Calculated properties

Q: What does DFT (r2SCAN) give for Pd8Zr33N30 in I4/mmm, tetragonal?
A: The formation energy is -1.72 eV/atom.

Task: estimate the r2SCAN+U result for HfTiO4 in Pmma, orthorhombic.
Answer: formation energy -3.56 eV/atom
When HfTiO4 (orthorhombic alpha-PbO2 type, disordered, Pbcn) is measured, the formation enthalpy is -2034 kJ/mol (powder, 298 K, oxide-melt solution calorimetry with tabulated oxide enthalpies).

Task: estimate the DFT (r2SCAN) result for RaAl3 in Cmcm (no spin).
Answer: formation energy -0.15 eV/atom

Q: What does hybrid DFT (HSE06) give for Cs4(SO4)Te in Pmc2_1, orthorhombic?
A: The formation energy is -1.69 eV/atom.

Task: estimate the DFT (r2SCAN) result for PdZr2AsTe2 in R-3m, rhombohedral.
Answer: formation energy -0.94 eV/atom

Task: estimate the DFT (r2SCAN) result for La2B8O15 in P2/c, monoclinic.
Answer: formation energy -2.90 eV/atom

Q: What does DFT (r2SCAN) give for Ti9H2 in R3m, rhombohedral (no spin)?
A: The formation energy is -0.11 eV/atom.

Q: What does DFT (r2SCAN) give for Th3Sb2Te in Immm, orthorhombic?
A: The formation energy is -1.13 eV/atom.

Q: What does DFT (r2SCAN) give for FeNi3Si8 in Pm-3m?
A: The formation energy is -0.36 eV/atom.

Task: estimate the DFT (r2SCAN) result for Ta4V2Ni16Ge7 in I4/mmm.
Answer: formation energy -0.34 eV/atom

Q: What does DFT (r2SCAN) give for Ti3BN in C2/m, monoclinic?
A: The formation energy is -1.22 eV/atom.

Q: What does DFT (r2SCAN) give for Mg2Sn7Te10 in R-3m, rhombohedral?
A: The formation energy is -0.37 eV/atom.

Q: What does DFT (r2SCAN) give for Ti2InSnC in R3m, rhombohedral?
A: The formation energy is -0.61 eV/atom.

Task: estimate the DFT (r2SCAN) result for Fe2Ni13Te in P4/mmm, tetragonal.
Answer: formation energy -0.01 eV/atom

Task: estimate the r2SCAN+rVV10 result for Fe2Ga2S5 in P6_3/mmc, hexagonal.
Answer: formation energy -0.66 eV/atom

Q: What does DFT (r2SCAN) give for TaNiB2 in Pnma, orthorhombic?
A: The formation energy is -0.67 eV/atom.

Task: estimate the DFT (r2SCAN) result for C14 HfAl2 in P63/mmc.
Answer: formation energy -0.51 eV/atom

Q: What does DFT (r2SCAN) give for Na2HfTeO6 in P2_1/c, monoclinic?
A: The formation energy is -2.27 eV/atom.

Task: estimate the DFT (r2SCAN) result for MnNb35N18 in P1, triclinic.
Answer: formation energy -1.02 eV/atom

Q: What does r2SCAN+rVV10 give for CsTh2As2P in P63mc?
A: The formation energy is -1.33 eV/atom.

Task: estimate the DFT (r2SCAN) result for FePd2 in P63/mmc.
Answer: formation energy -0.11 eV/atom

Task: estimate the DFT (r2SCAN) result for RbNaPbTiO4 in R3.
Answer: formation energy -2.26 eV/atom

Q: What does hybrid DFT (HSE06) give for NaBiF6 in R-3?
A: The formation energy is -2.22 eV/atom.

Task: estimate the DFT (PBEsol) result for La32RuSb23 in I-4, tetragonal.
Answer: formation energy -1.10 eV/atom